Computed values

[DFT-HSE06] PbBi₂RuO₆ (space group No. 155), at 6 GPa: computed E_g = 1.50 eV
[PET-OMat-S (machine-learned potential)] Ta₆PtPd (space group No. 123): lowest zone-center optical phonon frequency (negative if imaginary) = 63.73 cm^-1
[BLYP] Pd₆Ge₂Si (space group No. 174), +1% biaxial strain in the (0001) plane: computed E_g = 0.00 eV
[DFT-PBE] Hf₃ZrS₄Se₄ (space group No. 156): effective mass of electrons = 0.50 m_e
[CHGNet 0.3.0 (machine-learned potential)] Cu₃TeS₃Cl (space group No. 160), -1.6% biaxial strain in the (10-10) plane: mean atomic volume = 20.4 Å^3/atom [experimental value: unstrained Cu3TeS3Cl (R3m): volume = 20.25 Å³/atom (diffraction)]
[MACE-MPA-0 (machine-learned potential)] CdHfSi2O7 (space group C2) (remark: without LO-TO splitting): highest phonon wavenumber at q = 0 (without LO–TO splitting) = 1002 cm^-1
[DFT-r2SCAN] BiO₂ (space group No. 136): electronic DOS in a window of about ±0.2 eV centered on the Fermi energy = 0.360 states/eV per atom
[MACE-MPA-0 (machine-learned potential)] GaAlSb₂ (space group No. 156), -1% biaxial strain in the (11-20) plane (remark: without LO-TO splitting): highest phonon wavenumber at q = 0 (without LO–TO splitting) = 287 cm^-1
[rSCAN] Si₂GeSn (space group No. 156), +0.8% biaxial strain in the (11-20) plane: electronic DOS in a window of about ±0.2 eV centered on the Fermi energy = 0.178 states/eV per atom
[rev-vdW-DF2] Ga4SeS3 (space group P-6m2) (remark: doubtful: it includes the strain energy of another functional's geometry): formation energy from the elements = -0.73 eV atom⁻¹
[DFT-r2SCAN] Nb2WRuO8 (space group Pmmm) (remark: doubtful: it includes the strain energy of another functional's geometry): formation energy from the elements = -2.14 eV atom⁻¹
[DFT-PBE] VMoN₂ (space group No. 123) (remark: doubtful): mean carrier speed at the Fermi energy = 3.854 10⁵ m/s
[PBE+D3] AgI (space group Fm-3m): mean atomic volume = 28.6 Å^3/atom [experimental value: AgI (P6mm): volume = 34.45 Å³/atom (diffraction)]
[DFT-PBE] Na₂H₂NI (space group No. 6): formation energy from the elements = -0.26 eV atom⁻¹
[DFT-PBEsol] Hf₃MoN₂ (space group No. 38), +3.6% uniaxial strain along [001]: mean atomic volume = 14.5 Å^3/atom
[DFT-PBE] CrTi₂TaC₄ (space group No. 65), +1% uniaxial strain along [001]: mean atomic volume = 10.1 Å^3/atom